Computed values

| Compound | Symmetry | Case | Theory | Result | experiment |
|---|---|---|---|---|---|
| Li2MgCl2Br2 | Cmmm | - | r2SCAN+D4 | static dielectric constant κ 12 | - |
| Ti2TaAl5 | Pmmm | - | SCAN | D(E) averaged from about 0.2 eV below to about 0.2 eV above EF 0.372 states/eV per atom | - |
| SiP | P-3m1 | -0.5% biaxial strain in the (0001) plane | DFT-LDA | calculated direct band gap 1.772 eV | unstrained SiP (Cmc21): band gap 1.71 eV |
| AgAuZnSiSe4 | I-4 | - | PET-MAD-S 1.6+D3(BJ) (machine-learned potential) | lowest ω_opt(Γ) (< 0 if imaginary) -35.81 cm-1 | - |